Computed values

InGaS3 [R32], +0.8% biaxial strain in the (0001) plane / SevenNet-l3i5 (machine-learned potential) / mean atomic volume: 21.1 Å3/atom
SnGe2Se3 [Cm] / DFT-PBE / mean atomic volume: 25.6 Å3/atom
B5P2As2Sb [I-4m2] / SCAN / electron effective mass m*: 0.33 m_0
Ga9Mn5Lu2 [I4/mmm] / DFT-PBE / formation energy from the elements: -0.26 eV/atom
Sn2ZrSr3O9 [Cmmm], under biaxial strain of -2% in the (010) plane / SCAN / mh* (harmonic average over directions): 1.195 m_0
Zr2PbCaO6 [P4mm] / DFT-PBE / calculated Eg^dir: 3.495 eV
NbFeTe3 [P21/m], opposite spins on successive (010) layers / PBE+D3(BJ) / ρ: 7.357 g/cm³ / average distance from each atom to its closest neighbor: 2.638 Å
NbMoS4 [P-6m2] / PBE+D3(BJ) (remark: without LO-TO splitting) / highest optical phonon frequency at Γ: 444 cm-1
ordered Hf0.5Ti0.5N [P-6m2], uniaxial strain ∥ [1-100]: +1% / PW91 / DOS within ~0.2 eV of EF: 0.267 states/eV per atom
HfSnSe4 [Cmmm] / DFT-PBEsol / mean atomic volume: 26.8 Å3/atom
YKF2I2 [R3m] / SevenNet-l3i5+D3(BJ) (machine-learned potential) / bulk modulus K: 30 GPa
TaK3Sb2O9 [P-3m1] / DFT-PBE (remark: doubtful: the gap is so narrow that the bands may be inverted) / mh* (harmonic average over directions): 1.276 m_0
ordered W0.375Mo0.625N [P-6m2], at 2 GPa / r2SCAN+rVV10 / DOS within ~0.4 eV of EF: 0.361 states/eV per atom
antifluorite Rb2S [Fm-3m] / CHGNet 0.3.0 (machine-learned potential) / Hill-averaged shear modulus GH: 4.47 GPa / Hill Young's modulus EH: 12.09 GPa / C11: 24.46 GPa / C12: 8.28 GPa / C44: 2.94 GPa / Poisson's ratio from the Hill-averaged bulk and shear moduli: 0.353
Mo3W2Nb2 [R3m] / r2SCAN+rVV10 / DOS within ~0.2 eV of EF: 0.763 states/eV per atom
alpha-zirconium, +1.12% [0001]/[1-100] shear strain / WC / calculated Eg: 0.00 eV; vs observed: unstrained Zr (P63/mmc): band gap = 0 eV (a metal, no gap)
manganese ditelluride [Pa-3], under biaxial strain of +3% in the (110) plane / LAK / DOS within ~0.4 eV of EF: 0.549 states/eV per atom / spin polarisation near the Fermi level: 5.65 % / maximum local spin moment: 4.044 μ_B; vs observed: unstrained MnTe2 (pyrite, Pa-3): ordered moment = 5 μB (for Mn)
ordered Ta0.25Nb0.75SSe [P3m1], (0001) biaxial strain, ε∥ = +3.6%, ε⊥ = 0 / PBE+D3(BJ) (remark: doubtful: the average over energy may be far from the value at the Fermi level itself, and can even change the other way) / DOS within ~0.4 eV of EF: 0.701 states/eV per atom
SnSb [P4/mmm], +0.75% uniaxial strain along [110] / PET-OMAD-S (machine-learned potential) / lowest zone-centre optic mode frequency (negative when imaginary): 30.13 cm-1
L10 VIr [P4/mmm], +1.5% biaxial strain in the (001) plane, other dimensions held / DFT-PBE (remark: doubtful) / total energy per atom referenced to zero strain: 11.46 meV atom⁻¹
Li2BaS2 [P-3m1] / DFT-PBE / calculated Eg: 2.76 eV
HfNb2C3 [C2/m] / SevenNet-l3i5 (machine-learned potential) / Hill-averaged shear modulus GH: 165.9 GPa / Hill Young's modulus EH: 414.6 GPa
Sn2GeSi5 [Cm] / DFT-PBEsol / formation energy from the elements: 0.12 eV/atom
PtSbTe3 [R-3m] / vdW-DF2 / formation energy from the elements: -0.08 eV/atom
WTi3Si4 [Pmm2], -1.5% uniaxial strain along [001] / DFT-r2SCAN (remark: doubtful: the average over energy may be far from the value at the Fermi level itself, and can even change the other way) / DOS within ~0.2 eV of EF: 0.429 states/eV per atom
ordered AlSb0.25As0.75 [Pmm2] / PBE+D3(BJ) / Hill-averaged shear modulus GH: 37.86 GPa / Hill Young's modulus EH: 95.48 GPa / Poisson's ratio from the Hill-averaged bulk and shear moduli: 0.261 / empirical Vickers hardness estimate: 5.717 GPa / polycrystalline longitudinal sound velocity: 5.491 km/s
MoTiS4 [P-6m2] / PET-OMat-S (machine-learned potential) (remark: doubtful: it includes the strain energy of another functional's geometry) / formation energy from the elements: -0.98 eV/atom
β-Ge3N4 [P63/m] / r2SCAN+rVV10 / electron effective mass m*: 0.26 m_0
InAlO3 [R3] / DFT-PBE / formation energy from the elements: -2.16 eV/atom
ordered In0.5Ga0.5P0.5As0.5 [Pc], ordered P1 structure with 50% unlike-atom pairs / HSE06@PBE / calculated Eg: 0.93 eV
NaLiSiH6 [F-43m], -0.5% uniaxial strain along [111] / HSE06@PBE / calculated Eg: 2.51 eV
HgFe3C [Pm-3m] / PET-OMat-S (machine-learned potential) / bulk modulus K: 171 GPa